With r2SCAN, we obtain for CaNiCu2 (R-3m) a resistivity rise at 300 K of 0.36 % per K, a resistivity at 77 K of 2.8 μΩ cm, a resistivity of 8nm wire along best of three axes at 300 K of 32 μΩ cm, a current weighted mean free path at 300 K of 10 nm, a Drude lifetime at 300 K of 19 fs and an electronic thermal conductivity by Wiedemann Franz at 300 K of 45 W/(m K).

Calculations on DySCl (P2₁/c) (for T = 300 K) with r2SCAN yield a cubic forces at classical thermal displacements percent of harmonic of 17, a four phonon percent of heat carrying phonons scattering of 10 and a tunnelling percent of conductivity of 7.

Calculations on full-Heusler MgPd₂Sb with r2SCAN yield a plasma energy of 5.8 eV, a root mean square Fermi speed of 0.86 ×10⁶ m/s, a states of both spins at Fermi level of 0.30 per eV per atom, an electron phonon coupling lambda of 0.80, a transport electron phonon coupling of 0.95 and a phonon energy below which half of the transport coupling lies of 5.9 meV. As measured, it has an electron–phonon coupling constant of 0.53 (polycrystal, by McMillan's formula, inverted McMillan formula).

With r²SCAN+SOC, we obtain for holes in Sn₂GeF₈ (C2/m) a Seebeck coefficient at 600 K (doping 1e+18 per cm³) of 788 μV/K, a Seebeck coefficient at 600 K (doping 1e+19 per cm³) of 589 μV/K, a Seebeck coefficient at 600 K (doping 1e+20 per cm³) of 391 μV/K and a Seebeck coefficient at 600 K (doping 1e+21 per cm³) of 190 μV/K.

With r²SCAN+U, we obtain for PdVF6 (P-1) (remark: without LO-TO splitting) a highest zone-center phonon of 600 cm-1.

Calculations on Sr₂ZnAsP (Cmc2₁) with r²SCAN+rVV10 and r²SCAN yield a largest longitudinal e of 0.85 C/m², a largest longitudinal d of 22.4 pC/N, a largest shear d of 39.3 pC/N, a size of hydrostatic d of 0.6 pC/N, a largest longitudinal g of 116 mV m/N and a largest thickness coupling k2 of 5.9 %.

Calculations on Mg14CdZnO16 (P4/mmm) (at 600 K) with r2SCAN yield a frequency below which heat is carried (50%) of 65 cm-1 and a frequency below which heat is carried (90%) of 285 cm-1.

Calculations on Y₂CoPtO₆ (P2₁/c) with r²SCAN+U and HSE06 yield a static dielectric constant of 15.5.